Calculated properties

BePb3S4 in P-43m by PET-MAD-S 1.6 (machine-learned potential) => cell volume per atom 28.7 A^3/atom
trigonal AlRe<sub>8</sub>Ti<sub>3</sub> in P3m1, -1.5% (0001) biaxial strain by PET-OMat-S (machine-learned potential) => cell volume per atom 16.1 A^3/atom
rhombohedral Zr<sub>5</sub>N<sub>4</sub> in R-3m, external pressure of 5 GPa by PET-OMat-S (machine-learned potential) => cell volume per atom 13.2 A^3/atom
In3Al2As2Sb3 in Cm, -2% biaxial strain in the (001) plane by GGA-PBEsol => cell volume per atom 29.0 A^3/atom
delta2-molybdenum mononitride by r2SCAN meta-GGA => cell volume per atom 10.0 A^3/atom [measured: MoN (P63mc): volume 10.01 Å³/atom (diffraction)]
tetragonal W<sub>3</sub>CrTa<sub>4</sub>N<sub>4</sub> in I4mm, -1.5% (001) biaxial strain by HISS => cell volume per atom 11.7 A^3/atom
rhombohedral CaSrNI in R3m by HSE06 hybrid DFT => cell volume per atom 24.9 A^3/atom
tetragonal In<sub>3</sub>Cs in I-4m2, -1% axial strain in the [001] direction by PET-OMAD-S (machine-learned potential) => cell volume per atom 34.4 A^3/atom [measured: unstrained In3Cs (I-4m2): volume 34.77 Å³/atom (diffraction)]
tetragonal SrTa<sub>2</sub>O<sub>6</sub> (strontium metatantalate) in P4/mmm by MACE-MPA-0 (machine-learned potential) => cell volume per atom 14.1 A^3/atom [measured: SrTa2O6 (Pnma): volume 13.12 Å³/atom (diffraction)]
orthorhombic Pd<sub>3</sub>S in Cmcm, -1.5% axial strain in the [100] direction by PET-MAD-S 1.6 (machine-learned potential) => cell volume per atom 15.8 A^3/atom
rhombohedral Hf<sub>4</sub>Te<sub>3</sub>SeH<sub>4</sub>I<sub>4</sub> in R3m by rVV10 => cell volume per atom 22.8 A^3/atom
monoclinic Sn<sub>4</sub>Cd<sub>3</sub>GeO<sub>8</sub> in Pm, external pressure of 3 GPa by rev-vdW-DF2 => cell volume per atom 16.3 A^3/atom
cubic Cs<sub>6</sub>TeSO<sub>8</sub>F<sub>2</sub> in F-43m, +1.5% (111) biaxial strain by r2SCAN meta-GGA => cell volume per atom 25.3 A^3/atom
PbHg3SSe3 in P3m1, -1.5% biaxial strain in the (0001) plane by GGA-PBEsol => cell volume per atom 29.6 A^3/atom
orthorhombic W<sub>4</sub>TaZrHf<sub>2</sub>Si<sub>4</sub> in Amm2 by HSE06 hybrid DFT => cell volume per atom 15.9 A^3/atom
In3GaAlSb5 in Imm2, #44 by PET-MAD-S 1.6 (machine-learned potential) => cell volume per atom 32.6 A^3/atom